DFT results

LuSbO4 (P2/c); SevenNet-l3i5 (machine-learned potential); arithmetic mean of the Voigt and Reuss shear moduli 64.73 GPa; VRH-averaged elastic modulus E 167.5 GPa; Poisson's ratio (Voigt–Reuss–Hill average) 0.293; longitudinal wave velocity of the polycrystalline aggregate 5.314 km s⁻¹; polycrystalline transverse sound velocity 2.873 km s⁻¹; elastic-constant Debye temperature TD 408.9 K
wurtzite CdS, under uniaxial strain of +0.5% in the [1-100] direction; r²SCAN; hole effective mass (harmonic mean over directions) 0.469 mₑ; strain energy Es 0.060 meV atom⁻¹; uniaxial stress (tension positive) 0.243 GPa; vs experiment: unstrained CdS (wurtzite, P63mc): hole mass 0.8 m_e
Mg2 Pb3 S3 Se2 (Imm2, no. 44), pressure: 8 GPa; DFT-LDA; calculated smallest direct gap 0.509 eV
Cr4 Ta5 (I4/mmm, no. 139); BLYP; mean density of states in a window of roughly ±0.2 eV centred on EF 0.813 states/eV per atom
In2 Ru1 Zr6 (P-62m, no. 189); r²SCAN; mass density 7.380 g/cm3; nearest-neighbor distance averaged over all atoms 2.876 Å; lattice parameter a 8.187 Å; length of lattice vector c 3.403 Å; average In-site bond length (9 nearest neighbors) 3.072 Å
CHN5Te3 (Cc, no. 9); rVV10; lowest Γ-point phonon frequency excluding acoustic modes (imaginary reported as negative) 25.42 cm⁻¹
Au1 Ni1 Pd1 Zn3 (I4/mmm, no. 139), biaxial ε∥ = +1.5%, (110) plane; r2SCAN+rVV10; atomic volume 13.7 Å³ per atom
Ge3 Si1 Sn6 (Imm2, no. 44); r²SCAN; mean density of states in a window of roughly ±0.2 eV centred on EF 0.068 states/eV per atom
Ti4InGeN2 (P-6m2); PET-MAD-S 1.6 (machine-learned potential) (remark: without LO-TO splitting); maximum zone-center phonon frequency (no LO-TO splitting) 565 cm⁻¹
La1 N1 Sc2 Zn1 (P4/mmm, no. 123); mBEEF; enthalpy of formation -0.83 eV atom⁻¹
Co8 Mn1 Pd1 Pt2 (Amm2, no. 38); r²SCAN; enthalpy of formation -0.11 eV atom⁻¹
Ce2 Cu1 Ru1 Si2 (P-4m2, no. 115); DFT-LDA; magnetization M 0.12 μB/atom
Cr1 O8 Rb1 Se2 (P-3, no. 147); HSE; calculated electronic band gap 4.76 eV
Cl6 In1 Rb1 Zn1 (P312, no. 149); HSE; me* 0.64 mₑ
octafluoronaphthalene (C10F8); r2SCAN+D3(BJ) (remark: doubtful: two programs disagree under rVV10); lattice parameter a 9.121 Å; length of lattice vector c 8.733 Å
Ag1 Au1 Cl5 (C2/m, no. 12); SevenNet-0 (machine-learned potential) (remark: doubtful: it relaxed to a cell whose proportions differ from the given one's by over 8%); enthalpy of formation -0.38 eV atom⁻¹
Ti3Sn (Cmcm), at 8 GPa; r²SCAN; lattice parameter a 5.617 Å; lattice parameter b 10.30 Å; length of lattice vector c 4.651 Å; mass density 6.477 g/cm3; nearest-neighbor distance averaged over all atoms 2.762 Å; minimum first-shell coordination distance d_min of Sn 2.808 Å; vs experiment: Ti3Sn (Cmcm): a = 5.87, b = 10.37, c = 4.76 Å (93 K, powder X-ray diffraction, on the paper's own axes); Ti3Sn (P63/mmc) at ambient pressure: density 6 g/cm³
Br1 H2 La1 (R-3m, no. 166); PET-OMAD-S+D3(BJ) (machine-learned potential); lowest Γ-point phonon frequency excluding acoustic modes (imaginary reported as negative) 55.67 cm⁻¹
Cu2CrBr6 (R3); rev-vdW-DF2; mean density of states in a window of roughly ±0.2 eV centred on EF 0.957 states/eV per atom; electron spin polarization in an energy window around EF 66.26 %; largest on-site spin moment 2.744 μ_B
Ca2 Fe1 P2 Ru3 Si2 (Cm, no. 8); PET-OMat-S (machine-learned potential); bulk modulus B 112 GPa
Ca3 F18 Ge1 Sn2 (R32, no. 155); r²SCAN; atomic volume 14.6 Å³ per atom
Ag2 Al3 Cu1 Mo2 (P4mm, no. 99); HSE; atomic volume 15.2 Å³ per atom
Pd3Co2 (Cmmm), spins 120° spiral; GGA-PBEsol; mean density of states in a window of roughly ±0.4 eV centred on EF 1.653 states/eV per atom; largest on-site spin moment 1.693 μ_B; total energy relative to the calculation initialised with parallel magnetic moments 264.0 meV per Co atom
Hg3 Te7 Zn4 (R3m, no. 160), biaxial ε∥ = -3%, (0001) plane; MACE-MPA-0 (machine-learned potential); atomic volume 31.5 Å³ per atom
La1 N2 O2 Si1 Y1 (P3m1, no. 156); SevenNet-0 (machine-learned potential) (remark: without LO-TO splitting); maximum zone-center phonon frequency (no LO-TO splitting) 1100 cm⁻¹
In2TeSe (P3m1), P3m1 order with 17% unlike pairs; HSE06+D3; total energy with respect to the P-6m2 configuration with 33% unlike-atom pairs 0.356 meV atom⁻¹
In3 Rh2 Ti3 (P-62m, no. 189); WC; calculated electronic band gap 0.00 eV
Bi1 K1 S1 Te1 (Cm, no. 8); r²SCAN (remark: doubtful); hole effective mass (harmonic mean over directions) 1.584 mₑ
Hf1 K1 La1 O6 Ti1 (F-43m, no. 216); MACE-MPA-0 (machine-learned potential); atomic volume 13.0 Å³ per atom
Cr1 Li1 Te2 (P-3m1, no. 164); PET-OMat-S (machine-learned potential); enthalpy of formation -0.55 eV atom⁻¹
Co2 Fe5 Pt1 (R3m, no. 160); r²SCAN; atomic volume 12.2 Å³ per atom
S1 Sn1 (P21/m, no. 11); DFT-LDA; bulk modulus B 52 GPa; vs experiment: S1 Sn1 (Pnma): bulk modulus 38.68 GPa (polycrystal, 97% dense, ultrasonic speeds)